Calculated properties

We ran r2SCAN on a neutral Ta-on-Hf antisite in HfTaVC2 [R3m] (35-atom cell) and found that its mean outward relaxation of the nearest neighbours around the defect is -0.034 angstrom and its largest atomic shift in the host crystal is 0.034 angstrom.
We ran PBEsol on Ag$_5$Pt$_7$ (001) [C2/m] (13.7 Å thick) and found that its surface energy σ is 1.50 J m-2.
We ran r2SCAN on a neutral B-site vacancy in In$_2$BPAs$_2$ [Imm2] (30-atom supercell) and found that its D(E) averaged from about 0.4 eV below to about 0.4 eV above E$_F$ is 0.306 states/eV per atom.
When the (0001) surface of Co [P6/mmm] (8.8 Å film) is calculated with PBEsol, the D(E) averaged from about 0.2 eV below to about 0.2 eV above E$_F$ is 1.082 states/eV per atom, the electron spin polarization in an energy window around E$_F$ is -72.05 %, the largest local magnetic moment (spin contribution) is 1.718 μB and the orbital magnetic moment of the most magnetic element is 0.064 μB.
When V substituting for Cr (site 1 of 2) in Cr3C2 [Cmcm] (1 in 18) is calculated with r2SCAN+rVV10, the ΔE$_{sub}$ is -0.89 eV.
When the (110) surface of Na5Cl4Br [C2/m] (15.1 Å film) is calculated with r2SCAN+D4, the VBM depth below vacuum is 6.61 eV.
When a thin (001)-oriented layer of Y$_2$MgSe$_3$ (approximately 9 Å thick, indexed in the ordered unit cell, with Dy on the outermost Y sites) is calculated with r2SCAN, the D(E) averaged from about 0.2 eV below to about 0.2 eV above E$_F$ is 1.667 states/eV per atom, the electron spin polarization in an energy window around E$_F$ is -76.23 % and the largest local magnetic moment (spin contribution) is 4.555 μB.
We ran MACE-MPA-0 (machine-learned potential) on substitutional Nb on the Mo site in a sheet of MoTe$_2$ (site fraction 1/12) and found that its ΔE$_{sub}$ is -0.32 eV.
We ran r2SCAN on substitutional Al on the In site (site 1 of 3) in ordered Sc$_{0.2}$In$_{0.6}$Ga$_{0.2}$N [Imm2] (site fraction 1/15) and found that its a-axis length is 3.427 angstrom, its unit-cell parameter b is 3.430 angstrom, its unit-cell edge length c is 24.20 angstrom, its doped-site bond distance d$_{avg}$, averaged over the 4 nearest neighbours is 1.918 angstrom and its relative change in volume per atom is -1.618 %.
We ran HSE06 on ZnCPN [Fdd2] (remark: doubtful: the cell and its end members may not have kept one structure) and found that its formation energy referenced to the I$\bar{4}$2d phases of ZnCN$_2$ and ZnCP$_2$ is 11.05 meV/atom.
We ran BLYP on the (100) surface of W2CoPt [I4/mmm] (7.5 Å film) and found that its D(E) averaged from about 0.2 eV below to about 0.2 eV above E$_F$ is 0.949 states/eV per atom.
We ran r2SCAN+rVV10 on Hf3ZrSe12 [Cm] and found that its average volume per atom is 23.7 Å³ per atom.
When Zn substituting for Al (site 2 of 2) in Fe4Al3Ge [P4/mmm] (1 in 12) is calculated with PBEsol (remark: doubtful), the total magnetic moment per cell is 8.082 μB.
We ran HSE06 on Ag$_2$Au$_2$Mg$_3$ (0001) [R$\bar{3}$m] (13.4 Å thick) and found that its calculated E$_g$ is 0.00 eV.
We ran mTASK on Cu$_2$NiCo$_4$ [R$\bar{3}$m] and found that its magnetic moment is 1.15 μB/atom.
We ran HSE06 on the (101) surface of Hf5Rh4Zn [P4/mmm] (12.9 Å film) (remark: doubtful: it includes the strain energy of another functional's geometry) and found that its surface energy σ is 2.21 J m-2.
We ran LDA on GaNb (101) [I4$_1$/amd] (10.7 Å thick) and found that its D(E) averaged from about 0.2 eV below to about 0.2 eV above E$_F$ is 0.580 states/eV per atom.
We ran PBEsol on ordered Sn$_{0.5}$Ge$_{0.5}$Te$_{1.5}$S$_{0.5}$ [P1] and found that its calculated E$_g$ is 0.00 eV.
We ran HSE06 on NiSr$_2$H$_5$ [I4mm] (remark: doubtful: it includes the strain energy of another functional's geometry) and found that its formation energy is -0.48 eV atom⁻¹.
We ran PBEsol on SmNi2Ge2 [I4/mmm] and found that its average volume per atom is 16.3 Å³ per atom.
We ran r2SCAN on the (10-10) surface of LuRe2 [P63/mmc] (13.8 Å film) and found that its D(E) averaged from about 0.2 eV below to about 0.2 eV above E$_F$ is 0.681 states/eV per atom.
When W$_2$ZrO$_8$ [P$\bar{3}$m1] is calculated with rev-vdW-DF2, the CBM effective mass is 0.81 m_0.
We ran SG4 on NiSrGe$_2$ [Cmmm] and found that its D(E) averaged from about 0.2 eV below to about 0.2 eV above E$_F$ is 0.508 states/eV per atom.
In experiments on GeS2 (I-42d), the volume is 22.88 Å³/atom (diffraction). When GeS$_2$-II is calculated with MACE-MPA-0 (machine-learned potential), the average volume per atom is 25.3 Å³ per atom.